First-principles data

Crystal & Symmetry & Case & Theory & Remark & Result & measured \\
\hline
cubic Ag1 Cl6 I1 & No. 225 & - & GGA-PBEsol & without LO-TO splitting & ω_max(Γ) 256 cm-1 & - \\
tetragonal Mg1 Rh1 Ti2 & No. 99 & at p = 6 GPa & HSE06 hybrid DFT & - & cell volume per atom 15.6 Å3/atom & - \\
orthorhombic Al1 B2 N3 & No. 44 & - & r2SCAN meta-GGA & - & lattice parameter a 2.724 angstrom; lattice parameter b 8.176 angstrom; length of lattice vector c 3.914 angstrom; density ρ 3.452 g/cm3; average nearest-neighbor distance ⟨d_NN⟩ 1.615 angstrom; minimum distance from Al to its nearest neighbors 1.818 angstrom & - \\
hexagonal Ag2 Se1 Te1 Tl2 & No. 187 & - & GGA-PBEsol & - & lowest zone-centre optic mode frequency (negative when imaginary) -30.13 cm-1 & - \\
Ca4PCl5 & C2/m & - & HSE06 hybrid DFT & doubtful & harmonic mean of the directional hole effective masses 0.847 m_e & - \\
orthorhombic B4 Ga1 Ti3 & No. 47 & - & HSE06 hybrid DFT & - & calculated band gap 0.00 eV & - \\
Li2HfBr2I4 & C2/m & - & GGA-PBEsol & without LO-TO splitting & ω_max(Γ) 278 cm-1 & - \\
Ti5In & P2/m & - & r2SCAN meta-GGA & - & lattice parameter a 4.149 angstrom; lattice parameter b 4.106 angstrom; length of lattice vector c 6.610 angstrom; density ρ 5.500 g/cm3; average nearest-neighbor distance ⟨d_NN⟩ 2.870 angstrom; In–neighbour distance averaged over the 12 closest atoms 2.961 angstrom & - \\
tetragonal Al2 As1 Sb1 & No. 115 & ε_biax = -2.4% in the (001) plane & HSE06 hybrid DFT & without LO-TO splitting & ω_max(Γ) 382 cm-1 & - \\
trigonal Ca1 Ga2 Li2 Sc1 & No. 164 & - & BEEF-vdW & doubtful: the pseudopotential, basis or grid may have caused an error; without LO-TO splitting & ω_max(Γ) 424 cm-1 & - \\
Sn2Si3 & Cm & - & GFN1-xTB (tight binding) & - & cell volume per atom 24.6 Å3/atom & - \\
tetragonal Ca2 Cu1 F2 O2 & No. 139 & - & DFT-LDA & - & calculated band gap 0.00 eV & - \\
hexagonal Hf1 Pt1 Si1 & No. 186 & - & PET-OMat-S (machine-learned potential) & - & compression modulus 165 GPa & - \\
tetragonal Hf1 Ni1 Rh2 & No. 123 & - & GGA-PBEsol & without LO-TO splitting & ω_max(Γ) 228 cm-1 & - \\
CaAu4Sb & F-43m & - & PET-OMat-S (machine-learned potential) & - & cell volume per atom 21.4 Å3/atom & - \\
tetragonal Co2 Ge1 Li1 & No. 139 & - & DFT-LDA & - & cell volume per atom 10.3 Å3/atom & Co2 Ge1 Li1 (Fm-3m): volume = 11.41 Å³/atom (diffraction) \\
orthorhombic Al1 As1 Ga3 P2 Sb1 & No. 25 & - & PET-MAD-S 1.6 (machine-learned potential) & - & G_H 40.78 GPa; Young's modulus (Voigt–Reuss–Hill average) 101.6 GPa; highest Γ-point phonon frequency of the simulation cell 397.7 cm-1; excess enthalpy over a mechanical mixture of Pmm2 Ga3AlAsSb3 and Pmm2 Ga3AlAsP3 28.60 meV atom⁻¹; ν_H 0.246; calculated Vickers hardness (empirical relation) 6.159 GPa & - \\
orthorhombic B2 Nb1 Ta1 & No. 26 & - & GGA-PBEsol & - & compression modulus 290 GPa & - \\
Ag2InGaSe2Te2 & C2 & +1% biaxial strain in the (001) plane & GGA-PBEsol & - & cell volume per atom 28.8 Å3/atom & - \\
rhombohedral Cu1 N2 V1 & No. 166 & - & HSE06 hybrid DFT & - & calculated band gap 0.00 eV & - \\
Ni2Ag3 & R-3m & - & AM05 & doubtful & total magnetic moment per atom 0.09 μB/atom & - \\
KCaBN2 & I-4m2 & - & DFT-LDA & - & cell volume per atom 19.5 Å3/atom & - \\
MgHfPtZn & F-43m & at 10 GPa & PBEsol+SOC & - & cell volume per atom 15.6 Å3/atom & - \\
monoclinic bismuth tribromide (BiBr3) & No. 12 & - & optB86b-vdW & - & calculated E_g (direct) 2.654 eV & - \\
rhombohedral Hg1 Mg1 Te5 Zn3 & No. 160 & - & PET-MAD-S 1.6 (machine-learned potential) & without LO-TO splitting & ω_max(Γ) 288 cm-1 & - \\
monoclinic Ag3 Al1 Ga2 O6 & No. 12 & - & evGW0@PBEsol & - & calculated band gap 2.27 eV & - \\
tetragonal Cu1 In4 Ni1 & No. 97 & - & PET-OMat-S (machine-learned potential) & - & cell volume per atom 19.3 Å3/atom & - \\
2H-niobium disulphide & No. 194 & ε_biax = -2.4% in the (0001) plane & BEEF-vdW & - & cell volume per atom 19.9 Å3/atom & - \\
tetragonal In1 Rh2 Si1 & No. 123 & - & GGA-PBEsol & - & Debye temperature from elastic constants 333.1 K & - \\
monoclinic Al2 B2 N1 P3 & No. 5 & - & RPA@r2SCAN & - & ΔE_f -0.51 eV/atom & - \\
trigonal F2 Ge1 N2 Sr2 & No. 164 & - & GGA-PBEsol & - & lowest zone-centre optic mode frequency (negative when imaginary) 67.44 cm-1; average high-frequency dielectric constant 3.333; n_∞ (orientational average) 1.826 & - \\
triclinic Hg1 In2 Se1 Te3 & No. 1 & - & GGA-PBEsol & - & lowest zone-centre optic mode frequency (negative when imaginary) 38.09 cm-1 & - \\